Simulation summary

formula & space group & system & theory & remark & result & expt. \\
\hline
KNaCrO3 & C2/c & - & PBE+U & - & lattice parameter a 5.772 angstrom; unit-cell parameter b 11.05 angstrom; cell length c 5.468 angstrom; β (conventional cell) 100.6 ° & - \\
tetragonal perovskite strontium zirconate & - & uniaxial strain ∥ [110]: -1% & rigid-ion Morse (force field) & - & average volume per atom 14 Å3/atom & unstrained SrZrO3 (Pnma): volume 13.79 Å³/atom (diffraction) \\
CsCl-type MgPd & - & uniaxial strain ∥ [001]: +1% & PET-MAD-S 1.6 (machine-learned potential) & without LO-TO splitting & ω$_{max}$(Γ) 242 cm⁻¹ & - \\
wurtzite gallium antimonide & - & - & WC & without LO-TO splitting & ω$_{max}$(Γ) 224 cm⁻¹ & GaSb (F-43m): highest zone-centre phonon 226 cm⁻¹ (by Raman scattering, on a bulk sample) \\
β-NiZn & Pm-3m & - & LDA & doubtful: the cell is unstable against strain in DFT & c$_{11}$ 216.5 GPa; c$_{12}$ 218.2 GPa; c$_{44}$ 140.6 GPa & - \\
rock salt germanium selenide & Fm-3m & - & PBEsol & - & bulk elastic modulus 67 GPa & GeSe (Pnma): bulk modulus 37.9 GPa \\
NiCu$_{3}$ & Cmmm & - & r²SCAN & doubtful: it includes the strain energy of another functional's geometry & formation energy per atom 0.1 eV/atom & - \\
Pb$_{2}$TiSnO$_{6}$ & Pmm2 & P = 4 GPa & PBEsol & - & average volume per atom 13 Å3/atom & - \\
SiGe$_{5}$ & I-4m2 & P = 4.5 GPa & r²SCAN & - & lowest optical-branch frequency at the BZ center (negative for an imaginary mode) 76.00 cm⁻¹ & - \\
barium titanate & Amm2 & - & SevenNet-l3i5 (machine-learned potential) & without LO-TO splitting & ω$_{max}$(Γ) 553 cm⁻¹ & highest zone-centre phonon 532 cm⁻¹ (Raman scattering) \\
La3Si2N3O4 & Immm & - & MACE-MPA-0 (machine-learned potential) & without LO-TO splitting & ω$_{max}$(Γ) 902 cm⁻¹ & - \\
ordered TaS$_{0.75}$Se$_{1.25}$ & Pm & (001) in-plane biaxial strain of -1% & optB88-vdW & doubtful & density of states within about 0.4 eV of the Fermi energy 0.630 states/eV per atom & - \\